Pb8S3Se5 [Pm] (+1.6% biaxial strain in the (001) plane) was studied in HSE06, where its calculated Eg (direct) equals 0.946 eV.
Al4As3Sb [R3m] (+1.2% biaxial strain in the (10-10) plane) was studied in PBEsol, where its calculated Eg (direct) equals 0.521 eV.
ordered Mg0.5Zn0.5Se [P63mc] (+3.6% (0001) biaxial strain, out-of-plane dimension fixed) was studied in HSE06@PBE, where its calculated Eg (direct) equals 2.083 eV.
Within HSE06, BiSbSe3 [Cm] (remark: doubtful: the step to a band edge, which was taken from another method's bands, may not hold here) is found to have a calculated Eg (direct) of 0.634 eV.
ScInCu2O4 [P2/m] was studied in PBEsol, where its calculated Eg (direct) equals 1.419 eV.
ordered Na0.5Li0.5Cl [P4/mmm] was studied in PBE, where its calculated Eg (direct) equals 5.432 eV.
LiK5Se3 [P-62m] (at p = 2 GPa) was studied in PBE, where its calculated Eg (direct) equals 1.511 eV.
Within GW (G₀W₀@PBE), Na3Li3Sb2 [P3m1] is found to have a calculated Eg (direct) of 1.549 eV.
h-boron nitride (at p = 1.5 GPa) was studied in HSE06@PBE, where its calculated Eg (direct) equals 4.700 eV. In experiments on BN (hexagonal (h-BN), P63/mmc), the smallest direct gap is 6.45 eV (film, doped, 300 K, photocurrent excitation spectroscopy).
Within GW (G₀W₀@PBE), NaCl-type strontium sulphide (at p = 1.5 GPa) is found to have a calculated Eg (direct) of 4.534 eV. Experiment gives SrS (NaCl type, Fm-3m) at ambient pressure a smallest direct gap of 4.83 eV (single crystal, 2 K, direct gap at X point).
SnTiBa2O6 [Pmm2] (ε_biax = +2.4% in the (100) plane) was studied in PBEsol, where its calculated Eg (direct) equals 1.856 eV.
Within GW (G₀W₀@PBE), Al2GaN3 [P3m1] is found to have a calculated Eg (direct) of 4.194 eV. Experiment gives Al2GaN3 (alloy, P63mc) a band gap of 4.87 eV (film, optical transmittance and reflectance).